According to DFT-PBE, Y2Ru2GeSi [Pmn21] (under uniaxial strain of +1.5% in the [100] direction, other dimensions fixed) has a mean density of states in a window of roughly ±0.4 eV centred on E_F of 0.674 states/eV per atom, a strain energy E_s of 2.239 meV/atom and a longitudinal stress in uniaxial tension (+) or compression (−) of 2.683 GPa.

At the DFT (LDA) level, GeSc2Te4 [R-3m] shows an atomic volume of 28.4 Å³ per atom.

At the PBE+D3(BJ) level, W4SSe7 [P3m1] (uniaxially strained by +1.2% along [1-100]) shows a strain energy E_s of 1.640 meV/atom and a longitudinal stress in uniaxial tension (+) or compression (−) of 2.288 GPa.

At the PET-MAD-S 1.6 (machine-learned potential) level, Cd2SeTe [P-4m2] shows a wavenumber of the lowest-lying optical phonon at the Brillouin zone centre (negative if imaginary) of 37.96 cm-1.

At the CHGNet 0.3.0+D3(BJ) (machine-learned potential) level, Hf3ZrS8 [C2/m] (under uniaxial strain of +3% in the [001] direction, other dimensions fixed) shows a strain energy E_s of 4.288 meV/atom and a longitudinal stress in uniaxial tension (+) or compression (−) of 2.197 GPa.

At the PBE+D3(BJ) level, lead metastannate [Cmcm] (lattice fixed to that of PbGeO3) shows a ⟨d_NN⟩ of 2.116 angstrom and a mean bond length between the Sn site and its 6 nearest neighbours of 2.047 angstrom.

According to rev-vdW-DF2, h-ZrRuP [P-62m] has a mean density of states in a window of roughly ±0.2 eV centred on E_F of 0.637 states/eV per atom.

According to DFT-PBE, barium titanate [I4/m] has an average electron effective mass of 3.71 m0. When BaTiO3 (P4mm) is measured, the electron mass is 6.5 m_e.

At the DFT-r2SCAN level, SnSi4Ge5 [I-4m2] shows a theoretical direct band gap of 0.440 eV.

At the SevenNet-0 (machine-learned potential) level, Sc2O2Se [I4/mmm] shows a Voigt–Reuss–Hill shear modulus of 20.96 GPa, an E_VRH of 58.51 GPa, a C11 of 193.8 GPa, a C12 of 61.46 GPa, a C13 of 43.63 GPa and a C33 of 163.0 GPa.

At the PET-OMat-S (machine-learned potential) level, MnFe6Pt2Pd [P4mm] shows a C44 of 98.36 GPa, a Hill-averaged Poisson ratio of 0.325, a longitudinal wave velocity of the polycrystalline aggregate of 4.819 km/s, an aggregate shear-wave velocity V_S of 2.452 km/s and an elastic-constant Debye temperature T_D of 348.3 K.

According to MACE-MPA-0 (machine-learned potential), Hf2Ta3Nb2C7 [I4mm] (under biaxial strain of +2% in the (001) plane) has an atomic volume of 12.0 Å³ per atom.

According to DFT-PBE, Ca4PSbO [I4mm] (+1.6% biaxial strain in the (001) plane, other dimensions held) has a theoretical direct band gap of 1.369 eV.

At the PET-OMAD-S (machine-learned potential) level, δ-tantalum nitride shows an atomic volume of 10.5 Å³ per atom. In experiments on TaN (P6/mmm), the volume is 11.28 Å³/atom (diffraction).

At the PET-OMat-S (machine-learned potential) level, TiWCo3Ni3 [Pmm2] shows a wavenumber of the lowest-lying optical phonon at the Brillouin zone centre (negative if imaginary) of 132.0 cm-1.

According to DFT (LDA), Na6Cr2O8BrCl [P4mm] has a formation energy of -2.08 eV atom⁻¹.

At the DFT-PBEsol level, ZnGeN2 [R3m] shows an a-axis length of 3.183 angstrom, a c-axis lattice parameter of 15.76 angstrom, a crystal density of 5.982 g/cc and a ⟨d_NN⟩ of 1.873 angstrom.

At the DFT-r2SCAN level, Sc2AlN3 [P-3m1] shows a C13 of 93.32 GPa, a C33 of 505.2 GPa, a C44 of 149.7 GPa, a Hill-averaged Poisson ratio of 0.217, a longitudinal wave velocity of the polycrystalline aggregate of 10.20 km/s and an aggregate shear-wave velocity V_S of 6.128 km/s.

According to DFT-PBE, Fe2CoPtB2 [Fmm2] has a theoretical E_g of 0.00 eV.

At the MACE-MPA-0 (machine-learned potential) level, GaAl4 [I4/mmm] shows a formation energy of 0.01 eV atom⁻¹.

According to r²SCAN+rVV10, graphite (C) [P63/mmc] (+1% biaxial strain in the (0001) plane, other dimensions held) has a wavenumber of the lowest-lying optical phonon at the Brillouin zone centre (negative if imaginary) of 46.96 cm-1.

According to PBEsol+U, GdIr3 [Pm-3m] has an atomic volume of 16.3 Å³ per atom.

According to HSEsol, a sheet of platinum ditelluride has a theoretical direct band gap of 1.411 eV.

According to SevenNet-l3i5 (machine-learned potential), CoNiTe2 [P-3m1] (uniaxially strained by -1% along [0001]) has an atomic volume of 17.9 Å³ per atom.